DFT results

According to PET-MAD-S 1.6 (machine-learned potential), YSc$_2$Pd$_3$ (P4/mmm) (biaxially strained by +1.6% in the (001) plane) has an E$_{strained}$ − E$_{unstrained}$ of 4.382 meV atom⁻¹ and a ⟨σ$_∥$⟩ (tension positive) of 2.289 GPa.

At the PET-OMAD-S (machine-learned potential) level, CaAg$_2$Ge$_2$ (I4/mmm) shows an atomic volume of 19.8 Å^3/atom. In the lab, it shows a volume of 20.49 Å³/atom (diffraction).

According to HSE06, In$_4$Ga$_3$AlAs$_8$ (P$\bar{4}$m2) (+1.5% [110] uniaxial strain) has a mean ε$_{trans}$ of -0.548 %.

At the LDA level, Co4Ni3Ga (I4/mmm) (on the lattice of Pt4Ni3Ga) shows a magnetic moment of 1.01 μB per atom.

According to PBEsol+DMFT, In2MnZnF6 (Fm-3m) has a largest long-lived d-shell local moment in the paramagnetic state of 4.904 μ_B and a largest instantaneous d-shell magnetic moment of 4.914 μ_B.

At the N12 level, CaTiBr$_5$ (C2/c) (remark: doubtful) shows a directional harmonic mean hole mass ⟨1/m$_h$*⟩⁻¹ of 3.312 mₑ.

At the PBEsol level, Hf$_2$AuAl (I4/mmm) shows an atomic volume of 18.2 Å^3/atom.

At the PBEsol level, Ir$_2$Si (Fm$\bar{3}$m) shows an atomic volume of 14.6 Å^3/atom.

According to PET-OMAD-S (machine-learned potential), Lu$_3$Zn$_4$Si$_2$ (P$\bar{6}$2m) has an E$_{form}$ of -0.58 eV atom⁻¹.

At the HSE06 level, InGa6P7 (I-4m2) (-1% biaxial strain in the (110) plane) shows a theoretical min. direct gap of 2.134 eV, an E$_{strained}$ − E$_{unstrained}$ of 1.967 meV atom⁻¹ and a ⟨σ$_∥$⟩ (tension positive) of -1.463 GPa.

At the HSE06 level, ScInAl$_2$N$_4$ (Cmmm) shows an atomic volume of 10.3 Å^3/atom.

At the TASK level, Pd$_2$Se$_3$ (Cmcm) shows a median optical excitation energy of 2.925 eV.